Simulation summary

According to DFT (PBEsol), TiSiC2 in P3m1 (uniaxially strained by -3% along [0001]) has a volume per atom of 11 Å^3/atom.
According to HISS, InGa3AlSb5 in R3m (-1% biaxial strain in the (0001) plane) has a volume per atom of 29 Å^3/atom.
At the DFT (PBEsol) level, Cu4Ti3 in I4/mmm (uniaxially strained by -0.5% along [001]) shows a volume per atom of 13 Å^3/atom. Experiment gives unstrained Cu4Ti3 (I4/mmm) a volume of 13.86 Å³/atom (diffraction).
At the HSE06 hybrid DFT level, GaAg3 in Pm-3m (-0.8% biaxial strain parallel to (111)) shows a volume per atom of 17 Å^3/atom.
At the TM level, Ga2AlInP4 in Pmm2 shows a volume per atom of 21 Å^3/atom.
According to DFT-LDA, PbSn2Au3 in R32 has a volume per atom of 23 Å^3/atom.
According to HSE12s, Al9CuAg2 in P-3m1 has a volume per atom of 16 Å^3/atom.
According to PET-OMat-S (machine-learned potential), ZnAg2GeS2Se2 in Fmm2 has a volume per atom of 24 Å^3/atom.
At the AM05 level, VIr2Zn in P4/mmm (+2% biaxial strain in the (001) plane) shows a volume per atom of 14 Å^3/atom.
At the r2SCAN meta-GGA level, CsRb3TeHI in Imm2 shows a volume per atom of 43 Å^3/atom.
According to r2SCAN+SOC, Cu3Zr2 in P4/nmm has a volume per atom of 16 Å^3/atom.
At the r2SCAN+rVV10+SOC level, Bi2SrS4 in R-3m shows a volume per atom of 26 Å^3/atom.
According to PET-MAD-S 1.6 (machine-learned potential), HfTiTa8Mo2 in P-1 has a volume per atom of 18 Å^3/atom.
According to SCAN, MoW2TaAs4 in Pmm2 has a volume per atom of 16 Å^3/atom.
At the PET-OMat-S (machine-learned potential) level, SiGe in R-3m (+3% biaxial strain parallel to (11-20)) shows a volume per atom of 23 Å^3/atom.
At the r2SCAN meta-GGA level, Al2GaScN4 in P2/m shows a volume per atom of 9 Å^3/atom.
At the MS-PBEl level, LaMgNi2Ga2 in P-3m1 shows a volume per atom of 18 Å^3/atom.
At the PET-OMat-S (machine-learned potential) level, GaZr2Si2 in C2/c shows a volume per atom of 17 Å^3/atom.
At the r2SCAN+SOC level, ScPdAu in I4mm shows a volume per atom of 17 Å^3/atom.
According to PET-MAD-S 1.6 (machine-learned potential), CdLiKSe2 in P3m1 has a volume per atom of 26 Å^3/atom.
At the r2SCAN meta-GGA level, PdNi2V in P4/mmm shows a volume per atom of 12 Å^3/atom.
At the DFT (PBEsol) level, TlYSe2 in P6_3/mmc (+2% biaxial strain parallel to (0001)) shows a volume per atom of 28 Å^3/atom.
At the PET-OMat-S (machine-learned potential) level, Cu4SiGeTe6 in Cm shows a volume per atom of 27 Å^3/atom.
According to DFT (PBEsol), ZnPd5V in P4/mmm has a volume per atom of 15 Å^3/atom.
According to PET-OMAD-S (machine-learned potential), Al2InScN4 in R-3m has a volume per atom of 10 Å^3/atom.
According to r2SCAN meta-GGA, Mg2GeO4 in Fd-3m has a volume per atom of 10 Å^3/atom. In the lab, it shows a volume of 10.01 Å³/atom (diffraction).
At the HSE06 hybrid DFT level, HfS in P6_3/mmc shows a volume per atom of 17 Å^3/atom.
At the DFT (PBEsol) level, ReV3 in P4/mmm shows a volume per atom of 13 Å^3/atom.
According to r2SCAN meta-GGA, VGeSb in I4mm has a volume per atom of 17 Å^3/atom.
According to r2SCAN meta-GGA, HfLa2MgO6 in R3 (remark: doubtful) has a volume per atom of 13 Å^3/atom.
At the EAM (force field) level, Ni2CoTa in Fmmm shows a volume per atom of 12 Å^3/atom.
At the DFT-LDA level, Ga2CuAsS2 in I-4m2 shows a volume per atom of 19 Å^3/atom.